{"compound": "nickel monosulfide", "space_group": "P4/nmm", "system": "at a pressure of 2 GPa", "method": "DFT (LDA)", "density of states N(E) averaged over approximately E_F ± 0.2 eV [states/eV per atom]": 1.051, "Fermi velocity averaged over the Fermi surface [10⁵ m/s]": 3.403}
{"compound": "half-Heusler MnPtSn", "system": "+2% biaxial strain parallel to (111), zero out-of-plane strain", "method": "DFT-PBE", "density of states N(E) averaged over approximately E_F ± 0.2 eV [states/eV per atom]": 0.636, "Fermi velocity averaged over the Fermi surface [10⁵ m/s]": 5.195, "spin polarization around the Fermi energy [%]": -23.67, "maximum spin magnetic moment on a single atom [μ_B]": 3.744, "experimental value": "unstrained MnPtSn (cubic half-Heusler, F-43m): ordered moment 3.52 μB (for Mn, 2 K, powder neutron diffraction)"}
{"compound": "FeNiPt2", "space_group": "Pmmm", "system": "uniaxial ε_[001] = +2.4%, ε_⊥ = 0", "method": "DFT-PBE", "density of states N(E) averaged over approximately E_F ± 0.2 eV [states/eV per atom]": 1.013, "Fermi velocity averaged over the Fermi surface [10⁵ m/s]": 3.180, "spin polarization around the Fermi energy [%]": -47.10, "maximum spin magnetic moment on a single atom [μ_B]": 3.093}
{"compound": "CoPdPt", "space_group": "P3m1", "system": "same cell size and shape as CoPdNi", "method": "DFT-r2SCAN", "density of states N(E) averaged over approximately E_F ± 0.2 eV [states/eV per atom]": 0.825, "Fermi velocity averaged over the Fermi surface [10⁵ m/s]": 4.660, "spin polarization around the Fermi energy [%]": -65.46, "maximum spin magnetic moment on a single atom [μ_B]": 2.094}
{"compound": "AsLaRh", "space_group": "I4_1md", "system": "+3% [110] uniaxial strain", "method": "PW91", "density of states N(E) averaged over approximately E_F ± 0.2 eV [states/eV per atom]": 0.584}
{"compound": "Mo3N4Zr", "space_group": "P-3m1", "method": "DFT-PBEsol", "density of states N(E) averaged over approximately E_F ± 0.2 eV [states/eV per atom]": 0.379}
{"compound": "AlAuBr4", "space_group": "R-3m", "method": "DFT-r2SCAN", "density of states N(E) averaged over approximately E_F ± 0.2 eV [states/eV per atom]": 0.869}
{"compound": "rock salt lanthanum monosulphide", "method": "MS2", "density of states N(E) averaged over approximately E_F ± 0.2 eV [states/eV per atom]": 0.548, "Fermi velocity averaged over the Fermi surface [10⁵ m/s]": 7.296}
{"compound": "elemental tin", "space_group": "Fm-3m", "system": "+2.4% [111] uniaxial strain", "method": "DFT (LDA)", "density of states N(E) averaged over approximately E_F ± 0.2 eV [states/eV per atom]": 0.508, "Fermi velocity averaged over the Fermi surface [10⁵ m/s]": 15.57}
{"compound": "Cu3Fe5", "space_group": "I4/mmm", "method": "DFT-PBE", "remark": "doubtful", "density of states N(E) averaged over approximately E_F ± 0.2 eV [states/eV per atom]": 0.841}
{"compound": "Co2Ir2GeSi3", "space_group": "Pm", "system": "on the lattice of Co2Ni2GeSi3", "method": "LAK", "density of states N(E) averaged over approximately E_F ± 0.2 eV [states/eV per atom]": 0.436}
{"compound": "Al2AuCoIn2", "space_group": "R-3m", "method": "DFT-PBE", "density of states N(E) averaged over approximately E_F ± 0.2 eV [states/eV per atom]": 0.521}
{"compound": "Al2CCdGe", "space_group": "P3m1", "system": "same cell size and shape as ZnAl2CGe", "method": "TPSS", "density of states N(E) averaged over approximately E_F ± 0.2 eV [states/eV per atom]": 0.468}
{"compound": "B20 cobalt monogermanide", "method": "SCAN", "density of states N(E) averaged over approximately E_F ± 0.2 eV [states/eV per atom]": 0.228, "spin polarization around the Fermi energy [%]": 35.70, "maximum spin magnetic moment on a single atom [μ_B]": 1.076}
{"compound": "CTaW", "space_group": "P3m1", "system": "same cell size and shape as HfWC", "method": "DFT-r2SCAN", "density of states N(E) averaged over approximately E_F ± 0.2 eV [states/eV per atom]": 0.355, "Fermi velocity averaged over the Fermi surface [10⁵ m/s]": 6.711}
{"compound": "AuBr4Li3", "space_group": "I4/mmm", "method": "PBE+D3", "density of states N(E) averaged over approximately E_F ± 0.2 eV [states/eV per atom]": 0.087}
{"compound": "strontium iron arsenide", "space_group": "I4/mmm", "method": "DFT-PBE", "remark": "doubtful", "density of states N(E) averaged over approximately E_F ± 0.2 eV [states/eV per atom]": 0.620, "direction-averaged Drude plasma frequency [eV]": 2.753, "in-plane Drude plasma frequency [eV]": 2.844, "bare c-axis plasma frequency ω_p,c [eV]": 2.561, "mean ρ_0 × λ over crystal directions [10⁻¹⁶ Ω m²]": 21.37, "bulk resistivity × MFP, basal plane [10⁻¹⁶ Ω m²]": 20.67, "experimental value": "plasma energy 1.72 eV (in the basal plane, optical reflectivity), plasma energy 2.16 eV (in the basal plane, for the total of two Drude terms, at 300 K, by spectroscopic ellipsometry, on a single crystal), plasma energy 1.5 eV (single crystal, in the basal plane, low-frequency Drude component, above the spin density wave transition, approximate, optical reflectance)"}
{"compound": "LiMg2", "space_group": "P-3m1", "system": "+2.25% [11-20] uniaxial strain", "method": "PBE+D3(BJ)", "density of states N(E) averaged over approximately E_F ± 0.2 eV [states/eV per atom]": 0.402}
{"compound": "TaWSSe3", "space_group": "P3m1", "method": "rev-vdW-DF2", "density of states N(E) averaged over approximately E_F ± 0.2 eV [states/eV per atom]": 0.434}
{"compound": "Ge4Ni2PdPt", "space_group": "Pm", "method": "DFT-PBEsol", "density of states N(E) averaged over approximately E_F ± 0.2 eV [states/eV per atom]": 0.282}
{"compound": "Hg4S5Sr", "space_group": "R-3m", "method": "DFT-r2SCAN", "density of states N(E) averaged over approximately E_F ± 0.2 eV [states/eV per atom]": 0.228}
{"compound": "Mn4C2AsCl", "space_group": "P-6m2", "method": "LAK", "density of states N(E) averaged over approximately E_F ± 0.2 eV [states/eV per atom]": 0.470, "spin polarization around the Fermi energy [%]": 21.07, "maximum spin magnetic moment on a single atom [μ_B]": 3.410}
{"compound": "MoNbPt2", "space_group": "Pm", "system": "+2% equibiaxial strain in (001)", "method": "LAK", "density of states N(E) averaged over approximately E_F ± 0.2 eV [states/eV per atom]": 0.789}
{"compound": "Ge2HgSnTe5", "space_group": "P3m1", "method": "rev-vdW-DF2", "density of states N(E) averaged over approximately E_F ± 0.2 eV [states/eV per atom]": 0.582}